DFT results

When TeO2 (P41212) is measured, the volume is 14.70 Å³/atom (diffraction). CHGNet 0.3.0+D3(BJ) (machine-learned potential) predicts that TeO2 in P42/mbc (remark: doubtful: it relaxed to a cell whose proportions differ from the given one's by over 8%) has a volume of 14.7 Å³/atom.

r2SCAN+D3(BJ)-ATM predicts that Ti2BN in Cmcm has an average DOS within approximately ±0.2 eV of the Fermi level of 0.350 states/eV per atom.

rVV10 gives Br$_{4}$ICl$_{3}$ in No. 44 a theoretical band gap E$_{g}$ of 1.14 eV.

rVV10 predicts that VMo$_{2}$TaS$_{8}$ (vanadium molybdenum tantalum sulfide) in No. 25 ([010], [100] shear strain component = +1.5%) has a lowest zone-centre optic mode frequency (negative when imaginary) of 23.73 cm^-1.

DFT (PBEsol) gives TlGaF$_{4}$ (thallium gallium fluoride) in No. 123 a harmonic mean of the directional hole effective masses of 1.246 m_0, an elastic stiffness constant C$_{11}$ of 187.6 GPa, an elastic stiffness constant C$_{12}$ of 20.43 GPa, an elastic stiffness constant C$_{13}$ of 24.14 GPa, an elastic stiffness constant C$_{33}$ of 90.01 GPa and an elastic stiffness constant C$_{44}$ of -3.49 GPa.

r2SCAN meta-GGA gives Na2FeO2 in P-3m1 (remark: not the ground state; without LO-TO splitting) a maximum zone-center phonon frequency (no LO-TO splitting) of 480 cm^-1.

HSE06 hybrid DFT predicts that Hf$_{2}$ScN (hafnium scandium nitride) in No. 194 (uniaxial strain ε = -2.4% along [11$\bar{2}$0]) has an average DOS within approximately ±0.2 eV of the Fermi level of 0.509 states/eV per atom, a strain energy per atom of 8.301 meV per atom and a stress along the uniaxial loading direction (positive for tension) of -6.455 GPa.

HSE06 hybrid DFT gives chalcopyrite InAuS$_{2}$ (cell parameters taken from AgInS$_{2}$) a theoretical band gap E$_{g}$ of 0.34 eV.